First-principles data

Within r2SCAN, ScIn2GaO6 (R3) is found to have a CBM effective mass of 0.29 mₑ.

Ti3Nb2N5 (R-3m) (+2.4% shear strain between [11-20] and [0001]) was studied in LDA, where its average nearest-neighbor distance ⟨dNN⟩ equals 2.087 angstrom, its shortest Nb–neighbor distance in the first coordination shell equals 2.155 angstrom and its distance from Nb to its farthest first-shell neighbor equals 2.198 angstrom.

Within mBJ, MgZn3S3Se (R3m, no. 160) (+1.5% axial strain in the [1-100] direction) is found to have a hole eff. mass (directional harmonic avg.) of 0.581 mₑ.

Within HSE06, a freestanding sheet of BiSbSe2Te is found to have a calculated bandgap of 1.33 eV.

Within r2SCAN, ordered PbS0.2Se0.8 (Immm, no. 71) (+3.6% axial strain in the [001] direction) is found to have a hole eff. mass (directional harmonic avg.) of 0.145 mₑ, a total energy per atom referenced to zero strain of 6.689 meV atom⁻¹ and a uniaxial normal stress (compression negative) of 2.087 GPa.

Hf2TiO6 (P-3m1) was studied in GW (G₀W₀@PBE), where its calculated bandgap equals 3.41 eV.

Within HSE06, a freestanding sheet of GeGaSbTe4 (remark: doubtful: this k-mesh is coarse for a metal) is found to have a WF of 4.52 eV.

Within PBEsol, NaLaSi4 (Pmmm, no. 47) is found to have a mean atomic volume of 20.7 Å3/atom.

Within MACE-MPA-0 (machine-learned potential), ZrSiO4 (F-43m, no. 216) (remark: without LO-TO splitting) is found to have a highest Γ-point phonon frequency of 968 1/cm. Experimentally, ZrSiO4 (zircon, tetragonal, I41/amd) has a highest zone-centre phonon of 1008 cm⁻¹ (Raman spectroscopy).

Within PBE+D3(BJ), Cs2Pb2Cl3I3 (P-4m2) (remark: without LO-TO splitting) is found to have a highest Γ-point phonon frequency of 210 1/cm.

Within MACE-MPA-0 (machine-learned potential), Eu2ZrTiO6 (P4/mmm, no. 123) is found to have a formation enthalpy of -3.28 eV atom⁻¹.

Within TPSS, Sn2BiTaO6 (Pmm2, no. 25) (remark: doubtful) is found to have a hole eff. mass (directional harmonic avg.) of 0.744 mₑ.

Within PBEsol, AgNaBr2 (R-3m) is found to have a static k value of 9.3.

Within PBEsol, Ta2O5 (I4/mmm, no. 139) (P = 10 GPa) is found to have a ΔV/V of -6.123 %.

Within PBE+D3(BJ), TiPtSe4 (P2/m) is found to have a mean atomic volume of 20.7 Å3/atom.

Within SevenNet-l3i5+D3(BJ) (machine-learned potential), CsRbF2 (P4/mmm) is found to have a lowest zone-center optical phonon frequency (negative if imaginary) of -35.60 1/cm.

Within LDA, MgGeN2 (R3m, no. 160) is found to have a mean atomic volume of 11.7 Å3/atom.

Within PBE, B2 MgDy is found to have a N(E) within ~0.2 eV of EF of 6.854 states/eV per atom, a Fermi velocity averaged over the Fermi surface of 0.504 10⁵ m/s, a DOS spin polarization near EF of -85.97 % and a maximum atom-resolved spin moment of 5.533 Bohr magnetons. Experimentally, it has an ordered moment of 6 μB (powder, for Dy, neutron diffraction).

BaPd2PSb (P4mm, no. 99) (lattice parameters set to BaPd2PAs values) was studied in PBE, where its N(E) within ~0.2 eV of EF equals 0.378 states/eV per atom.

Within PET-OMat-S (machine-learned potential), TaRuCo2 (P4/mmm, no. 123) is found to have a formation enthalpy of -0.21 eV atom⁻¹.

InKH2O2 (C2, no. 5) was studied in PBEsol, where its formation enthalpy equals -1.10 eV atom⁻¹.

Within LDA, CrPdOSe (Cm, no. 8) (under +2.25% shear between [010] and [100]) is found to have an average nearest-neighbor distance ⟨dNN⟩ of 2.057 angstrom, a shortest Se–neighbor distance in the first coordination shell of 2.335 angstrom and a distance from Se to its farthest first-shell neighbor of 2.425 angstrom.

Within rev-vdW-DF2, Al3B5N8 (C2) is found to have a formation enthalpy of -1.17 eV atom⁻¹.

Within r2SCAN, Cd4SeTe3 (P3m1) (+2% biaxial strain in the (0001) plane, other dimensions held) is found to have an average nearest-neighbor distance ⟨dNN⟩ of 2.804 angstrom, a shortest Se–neighbor distance in the first coordination shell of 2.686 angstrom and a distance from Se to its farthest first-shell neighbor of 2.781 angstrom.

delafossite LuAgO2 was studied in MS2, where its mean atomic volume equals 15.5 Å3/atom.

MnAg (Pm-3m, no. 221) (lattice parameters set to CdAg values) was studied in r2SCAN, where its calculated bandgap equals 0.00 eV.

Within PBE, Sr2WO5 (Pnma, no. 62) is found to have a distance from O to its farthest first-shell neighbor of 2.076 angstrom.

Zn3SeTe2 (Cmc21, no. 36) ((001) biaxial strain, ε = +3%) was studied in PBE, where its distance from Te to its farthest first-shell neighbor equals 2.721 angstrom and its strain component in the direction normal to (001) equals -1.502 %.

MnAlF5 (Immm, no. 71) was studied in LDA, where its calculated bandgap equals 2.27 eV.

Within SevenNet-l3i5 (machine-learned potential), Sr2ZrHfO6 (I4/m, no. 87) is found to have a mean atomic volume of 14.2 Å3/atom.

SnSi4C5 (R3m) was studied in GFN1-xTB (tight binding), where its CBM effective mass equals 0.47 mₑ.

1T-PtTe2 was studied in rev-vdW-DF2, where its mean atomic volume equals 25.1 Å3/atom. In the lab, PtTe2 (P-3m1) shows a volume of 24.43 Å³/atom (diffraction).